| formula | symmetry | method | remark | volume [Å³/atom] | expt. |
|---|---|---|---|---|---|
| GeSi<sub>2</sub> | P3m1, No. 156 | SevenNet-l3i5 (machine-learned potential) | - | 21 | - |
| Pt<sub>3</sub>Ir | Pm-3m, No. 221 | GGA-PBEsol | - | 15 | - |
| W<sub>2</sub>NbTaS<sub>7</sub>O | Cm, No. 8 | PET-MAD-S 1.6 (machine-learned potential) | - | 18 | - |
| Mg | Fm-3m, No. 225 | MEAM (force field) | - | 23 | Mg (P63/mmc): volume 23.79 Å³/atom (diffraction) |
| ordered In<sub>0.5</sub>Ga<sub>0.5</sub>Sb<sub>0.5</sub>P<sub>0.5</sub> | R3m, No. 160 | GGA-PBE | - | 28 | - |
| Ir<sub>3</sub>Ni | Pm-3m, No. 221 | GGA-PBE | - | 14 | - |
| YLa<sub>3</sub>N<sub>4</sub> | Pm-3m, No. 221 | GGA-PBE | - | 18 | - |
| PtIrO<sub>4</sub> | Cmmm, No. 65 | GGA-PBE | - | 11 | - |
| CdZnS2 | P-4m2 | Stillinger-Weber (force field) | - | 22 | - |
| Mg<sub>3</sub>Cu<sub>3</sub>P<sub>4</sub> | P-43m, No. 215 | SevenNet-0 (machine-learned potential) | - | 18 | - |
| MoNbSe<sub>4</sub> | Cm, No. 8 | r2SCAN+D3(BJ)-ATM | - | 21 | - |
| YKO<sub>2</sub> | R-3m, No. 166 | GGA-PBEsol | - | 16 | - |
| InAlN2 | R3m | GGA-PBEsol | - | 13 | - |
| ordered CdTe<sub>0.25</sub>Se<sub>0.75</sub> | P-43m, No. 215 | bond-order (force field) | - | 29 | - |
| orthorhombic GaAlIn4P4As2 | #21 | GGA-PBEsol | - | 24 | - |
| TaPO<sub>5</sub> | C2/c, No. 15 | GGA-PBEsol | - | 13 | TaPO5 (P21/c): volume 14.08 Å³/atom (diffraction) |
| PdPtTe<sub>2</sub>Se<sub>2</sub> | Pm, No. 6 | PBE+D3(BJ) | - | 22 | - |
| MgZnO2 | P-6m2 | GGA-PBE | - | 12 | - |
| MoW<sub>2</sub>S<sub>9</sub> | Cmmm, No. 65 | PET-OMAD-S (machine-learned potential) | - | 27 | - |
| Se<sub>3</sub>S | Im-3m, No. 229 | PET-OMat-S (machine-learned potential) | - | 21 | - |
| PdNi | P-3m1 | GGA-PBEsol | - | 13 | - |
| GaAl<sub>2</sub>Sc<sub>2</sub>YN<sub>6</sub> | C2, No. 5 | r²SCAN | - | 11 | - |
| BaK | Pm-3m, No. 221 | GGA-PBEsol | doubtful | 65 | - |
| TaV3Nb2N6 | P-6 | TPSS | - | 11 | - |